TiCrAlC [#187]; r²SCAN; lattice constant a 2.931 Å; cell parameter along the c axis 13.18 Å; crystal density 4.704 g/cm^3; nearest-neighbor distance averaged over all atoms 2.197 Å; shortest interatomic distance 1.974 Å
Sn₃O₄ [#14], tellurium on the tin site (3-fold site), 1 in 12; r2SCAN+rVV10; lattice constant a 8.103 Å; b-axis length 4.848 Å; cell parameter along the c axis 5.777 Å; avg. dopant–NN distance (3 neighbors) 2.239 Å; per-atom volume change ΔV/V0 -0.073 %
Y₃Si₄ [#63], germanium on the silicon site (next to 2 Si), 1 in 16; GGA-PBEsol; lattice constant a 3.934 Å; b-axis length 10.43 Å; cell parameter along the c axis 13.58 Å; avg. dopant–NN distance (2 neighbors) 2.506 Å; per-atom volume change ΔV/V0 0.431 %
Ti₃Nb₁₃ [#38], hafnium on the niobium site (site 2 of 7), 7.69% Hf; r²SCAN; lattice constant a 6.624 Å; b-axis length 9.302 Å; cell parameter along the c axis 9.393 Å; avg. dopant–NN distance (8 neighbors) 2.925 Å; per-atom volume change ΔV/V0 1.427 %
Mg2PtSn [P63/mmc]; r²SCAN; lattice constant a 4.613 Å; cell parameter along the c axis 8.458 Å; crystal density 7.723 g/cm^3; nearest-neighbor distance averaged over all atoms 2.712 Å; shortest interatomic distance 2.663 Å
MgZn₃Sn₂SO₇ [#8], close pair; HSE; lattice constant a 10.83 Å; b-axis length 6.338 Å; cell parameter along the c axis 11.03 Å; minimum distance between the two sulfur atoms 3.044 Å
BaIrNiZn [#160]; r²SCAN; lattice constant a 4.280 Å; cell parameter along the c axis 16.52 Å
Ba2MnO3 [C2/c], S substituting for O (site 2 of 4), 1 in 12; HSE (remark: not the ground state); lattice constant a 6.106 Å; b-axis length 11.68 Å; cell parameter along the c axis 12.80 Å; average distance from the dopant atom to the nearest neighboring atom 2.398 Å; per-atom volume change ΔV/V0 5.453 %
orthorhombic LaMnO₃, cadmium on the manganese site, 1 in 8; r²SCAN; lattice constant a 5.593 Å; b-axis length 7.877 Å; cell parameter along the c axis 5.568 Å; avg. dopant–NN distance (6 neighbors) 2.201 Å; per-atom volume change ΔV/V0 2.044 %
AgPS₄ [#2], selenium on the phosphorus site, 1 in 6; r2SCAN+D3(BJ); lattice constant a 5.863 Å; b-axis length 6.874 Å; cell parameter along the c axis 7.506 Å; avg. dopant–NN distance (4 neighbors) 2.425 Å; per-atom volume change ΔV/V0 -2.429 %
Y₄Bi₂AsTe [#10]; r²SCAN; lattice constant a 7.536 Å; b-axis length 4.346 Å; cell parameter along the c axis 7.555 Å; crystal density 6.942 g/cm^3; nearest-neighbor distance averaged over all atoms 3.026 Å; mean Y–neighbor distance (6 nearest neighbors) 3.081 Å
Na₄AgI₅ [#166], lithium on the sodium site (site 1 of 2), 1 in 16; HSE; lattice constant a 4.524 Å; cell parameter along the c axis 55.31 Å; avg. dopant–NN distance (6 neighbors) 3.114 Å; per-atom volume change ΔV/V0 -1.033 %
TiPtS₄ [#164]; r2SCAN+D3(BJ); lattice constant a 3.480 Å; cell parameter along the c axis 10.94 Å
Nb2Mn3Rh [P63/mmc], Cu substituting for Rh, 1 in 6; r²SCAN; lattice constant a 4.743 Å; cell parameter along the c axis 8.266 Å; avg. dopant–NN distance (12 neighbors) 2.638 Å; per-atom volume change ΔV/V0 -0.590 %
Rb₃MnH₅ [#140]; r²SCAN (remark: not the ground state); lattice constant a 7.910 Å; cell parameter along the c axis 12.04 Å
KGaPo₂ [#140], lead on the gallium site, 1 in 8; r²SCAN; lattice constant a 8.857 Å; cell parameter along the c axis 7.265 Å; avg. dopant–NN distance (4 neighbors) 3.075 Å; per-atom volume change ΔV/V0 1.420 %
Mg₆RhIn₂ [#157]; r²SCAN; lattice constant a 8.120 Å; cell parameter along the c axis 3.262 Å
Ge₃N₄ [#141], zinc on the germanium site (4-fold site), 1 in 12; r²SCAN; lattice constant a 5.832 Å; cell parameter along the c axis 8.287 Å; avg. dopant–NN distance (4 neighbors) 1.981 Å; per-atom volume change ΔV/V0 1.359 %
In4AlSb5 [I-4m2]; HSE; lattice constant a 4.583 Å; cell parameter along the c axis 32.23 Å; crystal density 5.373 g/cm^3; nearest-neighbor distance averaged over all atoms 2.789 Å; shortest interatomic distance 2.711 Å
SrCuGe [#129], gold on the copper site, 1 in 8; r²SCAN; lattice constant a 4.398 Å; cell parameter along the c axis 7.069 Å; avg. dopant–NN distance (4 neighbors) 2.645 Å; per-atom volume change ΔV/V0 1.530 %
ZrMnRh2 [P4/mmm]; GGA-PBEsol (remark: not the ground state); lattice constant a 4.216 Å; cell parameter along the c axis 3.436 Å
Zr₃NbCo₈ [#160]; r²SCAN; lattice constant a 4.808 Å; cell parameter along the c axis 23.57 Å
alpha-TiAu, arsenic on the titanium site, 1 in 16; r²SCAN; lattice constant a 3.315 Å; cell parameter along the c axis 6.133 Å; avg. dopant–NN distance (14 neighbors) 3.015 Å; per-atom volume change ΔV/V0 0.139 %
Ga6AlAs5Sb2 [P1], Se substituting for Sb (next to 3 Al and 1 Ga), 1 in 6; r²SCAN; lattice constant a 4.110 Å; b-axis length 4.107 Å; cell parameter along the c axis 23.56 Å; avg. dopant–NN distance (4 neighbors) 2.566 Å; per-atom volume change ΔV/V0 -0.274 %
TaVSi2As2 [P4mm], Cr substituting for V, 1 in 4; GGA-PBEsol; lattice constant a 3.425 Å; cell parameter along the c axis 7.596 Å; avg. dopant–NN distance (9 neighbors) 2.562 Å; per-atom volume change ΔV/V0 -0.442 %
C1b MnRhSb; GGA-PBEsol; lattice constant a 6.005 Å; crystal density 8.576 g/cm^3; nearest-neighbor distance averaged over all atoms 2.600 Å; mean Rh–neighbor distance (8 nearest neighbors) 2.600 Å; vs measured: a = 6.152 Å (C1_b half-Heusler, 298 K)
Ta₂Si [#140], platinum on the silicon site, 1 in 8; r²SCAN; lattice constant a 6.215 Å; cell parameter along the c axis 5.044 Å; avg. dopant–NN distance (10 neighbors) 2.650 Å; per-atom volume change ΔV/V0 1.412 %
RbFeSe₂ [#15]; HSE; lattice constant a 7.644 Å; b-axis length 12.32 Å; cell parameter along the c axis 5.827 Å; vs measured: a = 7.476, b = 12.1, c = 5.666 Å (295 K, powder X-ray diffraction, on the paper's own axes)
ScPt₆Al [#123]; r²SCAN; lattice constant a 3.945 Å; cell parameter along the c axis 7.831 Å
Ti4RuAlN2 [P-6m2]; r²SCAN; lattice constant a 2.956 Å; cell parameter along the c axis 13.32 Å
InGa₃P₃As [#8], silicon on the phosphorus site (site 2 of 4), 1 in 12; r²SCAN; lattice constant a 7.939 Å; b-axis length 15.93 Å; cell parameter along the c axis 5.631 Å; avg. dopant–NN distance (4 neighbors) 2.422 Å; per-atom volume change ΔV/V0 0.501 %
wurtzite GaP [P63mc], Sn substituting for Ga, 1 in 18; r²SCAN; lattice constant a 3.871 Å; cell parameter along the c axis 6.337 Å; avg. dopant–NN distance (4 neighbors) 2.528 Å; per-atom volume change ΔV/V0 1.604 %